Computed values

| Formula | Symmetry | System | Method | Cell volume per atom [Å³ per atom] | lab value |
|---|---|---|---|---|---|
| Zr4GaSiC2 | P-6m2 | - | DFT-PBEsol | 16 | - |
| Al4W2Mo3 | P-3m1, no. 164 | - | DFT-PBEsol | 15 | - |
| Gd2AgZn | P4/mmm, no. 123 | -2% (001) biaxial strain | DFT-PBEsol | 22 | - |
| Zr2SOH2Br2 | Pm, no. 6 | - | rev-vdW-DF2 | 17 | - |
| TiSnPtS6 | Cm, no. 8 | - | r2SCAN+rVV10 | 21 | - |
| UNi5Al2 | I4/mmm, no. 139 | - | DFT (LDA) | 12 | - |
| MnAl | Pm-3m | -1.5% uniaxial strain along [111] | TM | 12 | - |
| ZrCuAl | Imma, no. 74 | - | MACE-MPA-0 (machine-learned potential) | 16 | - |
| Sc4PtAu2Ga | R-3m | - | DFT-PBEsol | 18 | - |
| TiCl2 | Fmm2, no. 42 | +0.5% (010) biaxial strain | PET-OMat-S+D3(BJ) (machine-learned potential) | 19 | - |
| Fe3Au8 | C2/m, no. 12 | alternating spin-up and spin-down (010) planes | r2SCAN+rVV10 | 16 | - |
| Ba2WInO6 | Fm-3m, no. 225 | - | PET-OMat-S (machine-learned potential) | 15 | - |
| Cs2AlH5 | P4/mmm | - | r2SCAN+SOC | 20 | - |
| Nb2Ru | I4/mmm, no. 139 | - | DFT (LDA) | 16 | - |
| HfSn2Se6 | C2/m, no. 12 | - | optPBE-vdW | 28 | - |
| TiSTe | P3m1, no. 156 | - | BEEF-vdW | 25 | - |
| CuAuAl2Se4 | I-4, no. 82 | P = 1 GPa | MACE-MPA-0 (machine-learned potential) | 23 | - |
| Sc9Al3O2 | P-3m1, no. 164 | -3.6% [11-20] uniaxial strain | DFT-PBEsol | 17 | - |
| Ga7AlS8 | P3m1 | - | r2SCAN+D3(BJ) | 22 | - |
| ordered Mg0.5Hg0.5SnSe2 | Imma, no. 74 | Imma ordered phase, 46% dissimilar pairs | PET-OMat-S (machine-learned potential) | 25 | - |
| Ca3SiO5 | I4/mcm, no. 140 | - | DFT-PBEsol | 12 | Ca3SiO5 (Cm): volume 13.36 Å³/atom (diffraction) |
| C16H10O4S10 | P-1 | - | rev-vdW-DF2 | 13 | volume 13.41 Å³/atom (110 K, diffraction) |
| C5H8Te3 | C2/c, no. 15 | - | HSE06+D3 | 16 | - |
| rock-salt ScSe | - | -4.5% (111) biaxial strain | DFT-HSE06 | 19 | unstrained ScSe (Fm-3m): volume 20.09 Å³/atom (diffraction) |
| Sn5C4O | Immm | - | DFT-HSE06 | 14 | - |
| Hg2SnGeBi3P | P1 | - | PET-MAD-S 1.6 (machine-learned potential) | 33 | - |
| YAg2Al2 | I4/mmm, no. 139 | - | DFT-PBEsol | 20 | - |
| ordered Cd0.2Hg0.8Se | I-4, no. 82 | -3% (001) biaxial strain | PET-MAD-S 1.6+D3(BJ) (machine-learned potential) | 29 | - |
| ordered CdPb2Se1.5S1.5 | P1, no. 1 | - | PET-OMAD-S (machine-learned potential) | 25 | - |
| Ti2Co6B | Fm-3m, no. 225 | - | DFT-r2SCAN | 11 | - |
| PdGeS2Te | C2/m, no. 12 | - | r2SCAN+rVV10 | 24 | - |
| Pt16BiSb | C2/m, no. 12 | - | DFT-HSE06 | 16 | - |